At the HSE06 level, tetragonal TlAuI$_2$ (space group I4/mcm, no. 140) shows a calculated least direct gap of 1.88 eV.
According to PBE, tetragonal RbNa$_2$SbS$_4$ (space group I-42m, no. 121) has a formation energy of -0.8 eV/atom.
At the r²SCAN+U level, hexagonal Ba2CrRuO6 (space group P6_3mc) shows a calculated band gap of 1.2 eV.
According to PBE, NbWC2 (space group P-6m2) has a magnetic moment of 0.0 μB/atom.
According to r2SCAN, tetragonal Sr$_2$LaAlO$_5$ (space group I4/mcm, no. 140) has a bulk modulus of 114 GPa.
According to r2SCAN, orthorhombic Pa$_2$SiO$_7$ (space group I222, no. 23) has a density of 6.89 g/cm³, an energy above competing phases of 451 meV/atom and a cohesive energy of 6.81 eV/atom.
According to HSE06, CsScF4 (space group P4/mbm) has a calculated band gap of 8.7 eV.
According to r²SCAN+U, Na3Ni3MnO8 (space group C2/m) has an energy above competing phases of 10 meV/atom and a states at Fermi level of 0.27 per eV per atom.
At the r²SCAN+U level, orthorhombic Mg$_3$Fe$_3$O$_8$ (space group Imm2, no. 44) shows a formation energy of -2.2 eV/atom.
At the r2SCAN level, Ho5Pd2Bi (space group I4/mcm) (remark: 4f moments left out) shows a magnetic moment of 0.0 μB/atom.
At the r2SCAN level, hexagonal Y$_4$CdSi$_3$O$_{13}$ (space group P6$_3$, no. 173) shows a density of 4.95 g/cm³ and a cohesive energy of 6.62 eV/atom.
At the r²SCANh level, scheelite-type BaMoO4 (space group I41/a) shows a volume of 17 Å³/atom. Measurements on it find a volume of 16.67 Å³/atom (298 K, diffraction).
According to r2SCAN, hexagonal Os (space group P6/mmm, no. 191) (treated as non-magnetic) has a volume of 15 Å³/atom. As measured, Os (P63/mmc) has a volume of 13.99 Å³/atom (diffraction).
According to r2SCAN, hexagonal Ba$_3$HfTi$_2$O$_9$ (space group P6$_3$/mmc, no. 194) has a volume of 14 Å³/atom.
According to r²SCAN+U, monoclinic ZnFe$_3$O$_2$(PO$_4$)$_2$ (space group P2$_1$/c, no. 14) has a magnetic moment of 0.0 μB/atom.
According to r2SCAN, cubic Ta$_4$CN$_3$ (space group Pm-3m, no. 221) has a magnetic moment of 0.0 μB/atom.
At the PBE level, tetragonal NaBa$_2$CuO$_3$ (space group P4/mmm, no. 123) shows a share of O p in the valence edge of 53 % and a share of Cu d in the valence edge of 43 %.
According to r2SCAN, Lu2InH (space group I-4m2) has a volume of 20 Å³/atom.
At the r²SCAN+rVV10 level, tetragonal CsNaCdTe$_2$ (space group I-4m2, no. 119) shows a magnetic moment of 0.0 μB/atom.
According to HSEsol, monoclinic KAgCl$_3$ (space group P2$_1$/c, no. 14) has a volume of 26 Å³/atom.
According to r2SCAN, orthorhombic Cs$_3$NaSn$_4$ (space group Cmcm, no. 63) has a magnetic moment of 0.0 μB/atom.
According to r²SCAN+U, tetragonal KCrTiF6 (space group P4mm) has a calculated least direct gap of 1.90 eV.
According to r2SCAN, Na2O2 (space group Pnma) has a density of 2.66 g/cm³, an energy above competing phases of -81 meV/atom and a cohesive energy of 3.15 eV/atom. Experiment gives Na2O2 (hexagonal, P-62m) a density of 2.6 g/cm³.
At the HSE06 level, CuMg2GaS4 (space group I-4) shows a calculated least direct gap of 3.02 eV.
According to vdW-DF3-opt2, cubic K2SnBr6 (space group Fm-3m) has a formation energy of -1.2 eV/atom. When K2SnBr6 (phase not stated) is measured, the formation enthalpy is -1218 kJ/mol (298 K).
At the r²SCAN+U level, tetragonal MnThV$_2$O$_8$ (space group I-4m2, no. 119) shows a magnetic moment of 0.0 μB/atom.
According to r²SCAN+U, tavorite-type NaFe(SO$_4$)F has a formation energy of -2.0 eV/atom.
According to PBE, Th3Ni3Bi4 (space group I-43d) has a magnetic moment of 0.0 μB/atom.
According to HSE06, tetragonal LuSF (space group P4/nmm, no. 129) has a calculated least direct gap of 2.33 eV.
According to r²SCAN+rVV10, antiperovskite Sr3SbN (space group Pm-3m) has a volume of 28 Å³/atom.
At the r2SCAN level, orthorhombic TlAgSe (space group Pnma, no. 62) shows a density of 8.74 g/cm³, an energy above competing phases of -10 meV/atom and a cohesive energy of 2.81 eV/atom. Measurements on it find a density of 8.93 g/cm³ (TiNiSi type, X-ray diffraction).
According to HSE06, monoclinic CaScO$_2$Cl (space group C2/m, no. 12) has a calculated band gap of 6.5 eV.